DFT results

- tetragonal CdHf2Mo [P4/mmm, #123]: PET-MAD-S 1.6 (machine-learned potential) mean atomic volume 19.9 Å3/atom
- cubic Ba2SrIrS6 [Fm-3m, #225]: GAM mean atomic volume 27.0 Å3/atom
- Hf3TiO8 [R-3m]: r2SCAN mean atomic volume 10.3 Å3/atom
- orthorhombic ordered Ba0.5Sr0.5PtPb3 [Amm2, #38]: PBEsol mean atomic volume 28.9 Å3/atom
- monoclinic Ga4NAs3 [Cm, #8], at 5 GPa: LDA mean atomic volume 18.2 Å3/atom
- trigonal Na2MnF6 [P-31m, #162], spins alternating (0001) planes: r2SCAN mean atomic volume 12.2 Å3/atom
- rhombohedral Pb3MgSnSe5 [R-3m, #166], R-3m order with 33% unlike pairs: PET-OMat-S (machine-learned potential) mean atomic volume 27.8 Å3/atom
- tetragonal RhAu [I41/amd, #141]: optPBE-vdW mean atomic volume 16.2 Å3/atom
- orthorhombic ordered ScZn2.5Hg0.5 [Amm2, #38]: PBEsol mean atomic volume 16.7 Å3/atom
- Ti2Ru [P-3m1]: r2SCAN mean atomic volume 15.2 Å3/atom
- Ti2W2Co2NiPt [Cmmm]: r2SCAN mean atomic volume 13.5 Å3/atom
- orthorhombic CuMoO4 [Cmcm, #63]: HSE06 mean atomic volume 13.1 Å3/atom; vs observed: CuMoO4 (P-1): volume = 12.68 Å³/atom (diffraction)
- hexagonal Sc2S [P63mc, #186]: r2SCAN mean atomic volume 20.8 Å3/atom
- orthorhombic VMnIrRh [Pmmm, #47], +3% biaxial strain in the (001) plane: LDA mean atomic volume 12.9 Å3/atom
- LiH4PCO3 [P21/c], +1.2% uniaxial strain along [010]: HSE06+D3(BJ) mean atomic volume 9.6 Å3/atom; vs observed: unstrained LiH4PCO3 (P21/c): volume = 9.95 Å³/atom (85 K, diffraction)
- orthorhombic In5GaP5As [Pmm2, #25]: SevenNet-l3i5 (machine-learned potential) mean atomic volume 25.9 Å3/atom
- KAcFeH6 [P3m1]: r2SCAN mean atomic volume 11.4 Å3/atom
- tetragonal RePt6Zn [P4/mmm, #123]: PBEsol mean atomic volume 14.7 Å3/atom
- cubic HfTa [Pm-3m, #221], -1.5% biaxial strain in the (001) plane: r2SCAN mean atomic volume 20.0 Å3/atom
- LuBiO4 [P21/c], +0.5% uniaxial strain along [001]: HSE06 mean atomic volume 13.2 Å3/atom
- orthorhombic ordered Sn0.5Ge1.5C3 [Imm2, #44]: PET-MAD-S 1.6 (machine-learned potential) mean atomic volume 11.4 Å3/atom
- tetragonal Li3SbS4 [I4/mmm, #139], at 4.5 GPa: PBEsol mean atomic volume 16.0 Å3/atom
- hexagonal Ca3Mg3In2Ga [P-62m, #189]: HSE06 mean atomic volume 26.7 Å3/atom
- hexagonal Na3Sc3Ga2N6 [P-6, #174]: r2SCAN mean atomic volume 13.3 Å3/atom
- rhombohedral Na2AgTlF6 [R3, #146], at 5 GPa: HSE06 mean atomic volume 13.9 Å3/atom
- tetragonal K2CuAuBr6 [I4/mmm, #139]: PET-MAD-S 1.6 (machine-learned potential) mean atomic volume 30.6 Å3/atom
- tetragonal PtZn8 [I4/mmm, #139]: r2SCAN mean atomic volume 14.0 Å3/atom
- monoclinic ordered Mg0.5Zn0.5S0.5Se0.5 [Pm, #6]: PBEsol mean atomic volume 22.5 Å3/atom
- hcp Kr, at 1.5 GPa: PET-OMat-S+D3(BJ) (machine-learned potential) mean atomic volume 39.4 Å3/atom
- hexagonal Sr3PtIn3Sn2 [P-62m, #189], -0.5% uniaxial strain along [0001]: PBEsol mean atomic volume 26.8 Å3/atom
- hexagonal BaAu5 [P6/mmm, #191]: r2SCAN mean atomic volume 23.3 Å3/atom; vs observed: volume = 21.23 Å³/atom (diffraction)
- rhombohedral Nb3Ru4In [R-3m, #166], +0.75% biaxial strain in the (0001) plane: HSE12s mean atomic volume 15.6 Å3/atom